CrVCN (space group R3m) by SevenNet-0 (machine-learned potential) => atomic volume 8.7 A^3/atom
Sn5Ge4Si (space group Cm), +3% uniaxial strain along [010] by DFT-r2SCAN => atomic volume 28.7 A^3/atom
Sn2F3I (space group Cmcm), ε_[100] = +1%, uniaxial by DFT-PBEsol => atomic volume 21.8 A^3/atom; vs measured: unstrained Sn2F3I (Cmcm): volume = 22.97 Å³/atom (diffraction)
gamma-GeTe by DFT (LDA) (remark: doubtful: this method may have relaxed the cell to another structure than the given one) => atomic volume 25.5 A^3/atom; vs measured: GeTe (Fm-3m): volume = 26.81 Å³/atom (diffraction)
B2 AlPd (space group Pm-3m), +0.8% uniaxial strain along [110] by DFT-PBE => atomic volume 14.7 A^3/atom
VMo2IrO8 (space group Imm2), at 10 GPa by DFT-r2SCAN => atomic volume 10.2 A^3/atom
Ag3BO3 (space group R32), +1.2% uniaxial strain along [0001] by DFT-r2SCAN => atomic volume 13.4 A^3/atom; vs measured: unstrained Ag3BO3 (R32): volume = 13.59 Å³/atom (diffraction)
Ta3WC4 (space group P2/m) by PET-MAD-S 1.6 (machine-learned potential) => atomic volume 10.9 A^3/atom